Within PBEsol, rutile GeO₂ is found to have a bulk modulus K of 230 GPa. When GeO2 (P42/mnm) is measured, the bulk modulus is 247 GPa (powder, diamond-anvil X-ray diffraction). α-CsCl (Pm-3m) (under 6 GPa) was studied in PET-OMAD-S (machine-learned potential), where its bulk modulus K equals 47 GPa. Experimentally, CsCl (CsCl structure, Pm-3m) has a bulk modulus of 17.12 GPa (Murnaghan fit to 45 kbar, piston displacement compression). Within PET-OMAD-S (machine-learned potential), In2AlPSb2 (I-4m2) is found to have a bulk modulus K of 51 GPa. 3R-CuScO₂ was studied in PBEsol, where its bulk modulus K equals 148 GPa. Ir₃Ag (P4/mmm) was studied in PET-OMAD-S (machine-learned potential), where its bulk modulus K equals 257 GPa. BeHgS₂ (R3m) was studied in PBEsol, where its bulk modulus K equals 70 GPa. Within r2SCAN, fcc Pd is found to have a bulk modulus K of 185 GPa. As measured, it has a bulk modulus of 182 GPa (293 K). Within rev-vdW-DF2, BN (P-6m2) is found to have a bulk modulus K of 138 GPa. In experiments on BN (zincblende, F-43m), the bulk modulus is 358 GPa. Within PBEsol, half-Heusler LuNiSb (F-43m) is found to have a bulk modulus K of 108 GPa. Within r2SCAN, TaNbMoP₃ (P3m1) is found to have a bulk modulus K of 209 GPa. Within PBEsol, O3-NaRhO₂ is found to have a bulk modulus K of 130 GPa. CsCl-type CoAl was studied in PBEsol, where its bulk modulus K equals 196 GPa. When it is measured, the bulk modulus is 162 GPa. Ni₂AgSn (Fm-3m) was studied in PET-OMat-S (machine-learned potential), where its bulk modulus K equals 133 GPa. TiTaRe₂ (P4mm) was studied in PBEsol, where its bulk modulus K equals 261 GPa. Within PBEsol, InAlSb2 (P-4m2) is found to have a bulk modulus K of 48 GPa. Within PBEsol, NiAl (R-3m) is found to have a bulk modulus K of 138 GPa. When NiAl (Pm-3m) is measured, the bulk modulus is 158 GPa. Within LDA, AlB2P2As (I-4m2) is found to have a bulk modulus K of 126 GPa. HfNiSi (F-43m) was studied in LDA, where its bulk modulus K equals 178 GPa. alpha-GeTe (R3m) (-1% [1-100] uniaxial strain) was studied in PBEsol, where its bulk modulus K equals 45 GPa. As measured, unstrained GeTe (R3m) has a bulk modulus of 49.9 GPa. In2SbP (P-4m2) was studied in PBEsol, where its bulk modulus K equals 52 GPa. rock-salt MgS (Fm-3m) was studied in PBEsol, where its bulk modulus K equals 78 GPa. In experiments on it, the bulk modulus is 78.9 GPa (powder, high-pressure equation of state). Within PET-OMat-S+D3(BJ) (machine-learned potential), GeSSe (P3m1) is found to have a bulk modulus K of 36 GPa. Within PBEsol, ScInGaN₃ (P3m1) is found to have a bulk modulus K of 204 GPa. Within PBEsol, AlBAs₂ (R3m) is found to have a bulk modulus K of 90 GPa. zinc-blende AlP was studied in PBEsol, where its bulk modulus K equals 87 GPa. In the lab, AlP (F-43m) shows a bulk modulus of 95 GPa. Within PET-OMAD-S (machine-learned potential), cubic KTaO₃ (under 2 GPa) is found to have a bulk modulus K of 201 GPa. In the lab, KTaO3 (cubic perovskite, Pm-3m) at ambient pressure shows a bulk modulus of 235 GPa (adiabatic). MoW3 (Fm-3m) was studied in PBEsol, where its bulk modulus K equals 316 GPa. Within PBEsol, β-Li₃N (+1.5% [1-100] uniaxial strain) is found to have a bulk modulus K of 66 GPa. MoRuSi (F-43m) was studied in PBEsol, where its bulk modulus K equals 229 GPa. Within PW91, ZrHf₃N₄ (Pm-3m) is found to have a bulk modulus K of 267 GPa. Within PBEsol, NiGa (R-3m) is found to have a bulk modulus K of 177 GPa. half-Heusler HfPtGe (F-43m) (+0.8% uniaxial strain along [001]) was studied in PBEsol, where its bulk modulus K equals 163 GPa.